Calculated properties

With vdW-DF-C09, we obtain for LaLiS2 (R3m) (remark: without LO-TO splitting) a highest-frequency Γ mode without LO–TO splitting of 302 cm-1. With r2SCAN, we obtain for Mg2O3Zn (I4/mmm) (+2.4% strain along [110], no Poisson relaxation) a mean nearest-neighbour (NN) spacing of 2.102 Å, a d_min(Zn–first shell) of 2.114 Å and a longest center-to-vertex distance in the Zn coordination polyhedron of 2.164 Å. In experiments on unstrained CaFeOS (P63mc), the volume is 17.29 Å³/atom (293 K, diffraction). Calculations on CaFeOS (P21) (+2.4% biaxial strain in the (100) plane) with PET-OMat-S+D3(BJ) (machine-learned potential) yield a cell volume per atom of 18.5 Å3/atom. With r2SCAN, we obtain for CrMo2O6V (R3) (at 2 GPa) a lattice constant a of 4.629 Å, a c-axis lattice parameter of 15.69 Å, a ρ of 6.686 g/cc, a mean nearest-neighbour (NN) spacing of 1.976 Å, a d_min(Cr–first shell) of 1.964 Å and a longest center-to-vertex distance in the Cr coordination polyhedron of 2.040 Å. Calculations on ordered NaMg0.5Zn0.5As (P-4m2) with MN12-L yield a theoretical E_gap of 0.85 eV. Calculations on GeRuV (P-6m2) with HSE06 yield a ΔHf of -0.31 eV/atom. With PBEsol, we obtain for ordered SrRu2Si1.5Ge0.5 (Amm2) (at 2.5 GPa) a cell volume per atom of 17.5 Å3/atom. Calculations on Ta5In3 (Cmmm) with HSE12s yield a density of states within about 0.2 eV of the Fermi energy of 0.438 states/eV per atom. With LAK, we obtain for In2NaSbTe2 (I-4m2) a theoretical E_gap of 0.61 eV. Calculations on ClN2Sr2 (C2/c) with LDA (remark: doubtful: it includes the strain energy of another functional's geometry) yield a ΔHf of -1.51 eV/atom. Calculations on Lu6S12Te (R-3) with SOGGA yield a theoretical E_gap of 0.00 eV. With PBEsol, we obtain for Mg6NbPb3Zr2 (C2/m) (remark: without LO-TO splitting) a highest-frequency Γ mode without LO–TO splitting of 281 cm-1. Calculations on InGaAs2 (Cm) (-0.75% biaxial strain in the (001) plane) with r²SCAN+rVV10 yield a cell volume per atom of 25.0 Å3/atom. Calculations on Br5Cs4Tl (I4) with MACE-MPA-0 (machine-learned potential) yield a compression modulus of 10 GPa. With WC, we obtain for C2Co4CuFeSc2 (I4/mmm) a cell volume per atom of 11.0 Å3/atom. Calculations on CoZr2 (I4/mmm) with HSE06 yield a lowest ω_opt(Γ) (< 0 if imaginary) of 149.2 cm-1.